First-principles data

According to r2SCAN+D4, Bi4As2Se3 (P-3m1) has a bulk modulus of 39 GPa.
At the r2SCAN+rVV10 level, MnSHBr (P3m1) shows a magnetization M of 0.0 μB/atom.
At the HSE06+D3 level, AgRuO5P (Pnna) shows a calculated band-gap energy of 1.6 eV.
At the r2SCAN+U level, Cu4O5 (C2/c) shows a cell volume per atom of 10 Å3/atom.
At the r²SCAN level, AlSi3 (P-1) shows a ΔHf of 0.1 eV per atom.
According to r²SCAN, Sr3GeO5 (P4/ncc) (no spin) has a ΔHf of -2.8 eV per atom.
According to r2SCAN+rVV10, CuPdNiLa (Pmma) has a calculated density of 8.88 g/cm3, a cohesive energy of 4.87 eV per atom and an electronic DOS g(EF) of 0.418 per eV per atom.
According to r²SCAN, Li2Se (lithium selenide) (Pnma) has a cell volume per atom of 17 Å3/atom. In experiments on Li2Se (Fm-3m), the volume is 18.05 Å³/atom (diffraction).
According to LAK, Na2Rb2CsSiP3 (Cmce) has a cell volume per atom of 28 Å3/atom.
At the r2SCAN+U level, Fe21LiO32 (C2) shows a ΔHf of -1.7 eV per atom.
According to r2SCAN+U, FeCuLi2O4 (P2/c) has a magnetization M of 0.0 μB/atom.
According to r²SCAN, Mn3CaGe (P4/nmm) has a calculated density of 4.95 g/cm3, a decomposition energy (negative if stable) of 17 meV atom⁻¹, a cohesive energy of 3.48 eV per atom and an electronic DOS g(EF) of 0.05 per eV per atom.
At the r²SCAN level, MoSnBaO6 (P-1) shows a ΔHf of -2.4 eV per atom.
According to r2SCAN+rVV10, CrAlPtSe4 (P2/m) has a cell volume per atom of 22 Å3/atom.
At the r²SCAN level, Ti2Cu2O5 (C2/m) shows a ΔHf of -2.1 eV per atom.
At the r²SCAN level, RhNi3MnMg3 (R-3m) shows a shear modulus of elasticity of 57 GPa and a modulus of elasticity in tension of 146 GPa.
According to r2SCAN+D4, TeS2 (P-3m1) has a bulk modulus of 30 GPa.
According to r²SCAN, W4Si (I4/m) has a calculated density of 16.75 g/cm3, a decomposition energy (negative if stable) of 127 meV atom⁻¹, a cohesive energy of 7.28 eV per atom and an electronic DOS g(EF) of 0.27 per eV per atom.
According to r²SCAN, LaSr (P-3) (spin-paired calculation) has a calculated density of 4.02 g/cm3, a cohesive energy of 2.85 eV per atom and an electronic DOS g(EF) of 1.529 per eV per atom.
At the r²SCAN level, Bi4InCuBa4 (P-1) shows a ΔHf of -0.9 eV per atom.
At the PBEsol+DMFT at 600 K with a fixed double counting, paramagnetic level, VNiTe2 (Pmna) (double counting: fixed, bands: pbesol, kelvin: 600) shows a band gap of the paramagnetic state from DMFT of 0.0 eV, a correlation-induced mass enhancement calculated with DMFT of 1.46, an electronic specific heat coefficient γ per formula unit from dynamical mean-field theory of 9.1 mJ/(mol K²), a largest persistent on-site moment along one axis in the paramagnetic DMFT solution of 0.55 μB and a largest DMFT instantaneous local moment m_inst along the spin quantisation axis of 2.01 μB.
According to r²SCAN, a Fe5Mn2(1 1 0) slab (P-1) has a work function Φ of 4.0 eV.
At the r²SCAN level, a B5O3N3(1 1 -1) slab (Cc) shows a surface energy of 0.8 J m⁻².
According to r²SCAN, Al5C3N (P6_3mc) has a shear modulus of elasticity of 124 GPa and a modulus of elasticity in tension of 300 GPa.
At the derived from PBEsol and from the RPA on formation and cohesion (on r2SCAN's orbitals) level, CrMoC2 (Pmm2) shows an absolute difference between the RPA and DFT formation energies of 0.06 eV per atom.
At the r2SCAN+U level, GaInCoO4 (R3m) shows a bulk modulus of 179 GPa.
At the r²SCAN level, IrFe4 (I4/mmm) shows a largest site-resolved magnetic moment of 3.10 μB, a saturation magnetisation μ_0M_s of 2.27 T, an absolute spin polarisation at the Fermi level of 31 % and an energy change from FM to the most stable non-FM ordering of 42 meV per magnetic atom.
At the r2SCAN+DMFT at 600 K with a fixed double counting level, Co2Ni2LaCa3N4 (Cmm2) (double counting: fixed, bands: r2scan, kelvin: 600) shows a relative DMFT spectral weight of the magnetic ions at the poorer gap edge (taken as 0 for no gap or a gap set by a wide band) of 0.00 %.
At the r²SCAN level, Y5B (P6_3/mmc) (remark: the magnetic order is undecided) shows a largest site-resolved magnetic moment of 0.48 μB, a saturation magnetisation μ_0M_s of 0.06 T, an absolute spin polarisation at the Fermi level of 9 % and an energy change from FM to the most stable non-FM ordering of -24 meV per magnetic atom.
At the the learned potential PET-OMATPES, at its own relaxed structure and not DFT's level, Co2B2O3Se3 (R32) shows an equilibrium volume predicted by a machine-learned interatomic potential of 14.23 Å3/atom, a formation energy from a machine learning potential at its own optimized geometries of -0.751 eV per atom and a formation energy with respect to competing phases, with relaxations and energies from the same ML interatomic potential of 683 meV atom⁻¹.
According to r²SCAN, NiAl2O4 (I-42d) has a cell volume per atom of 9 Å3/atom.
According to DFT (r2SCAN), SrBiCdFeO6 (R3) has an Eg (r2SCAN starting point of G0W0) of 0.50 eV.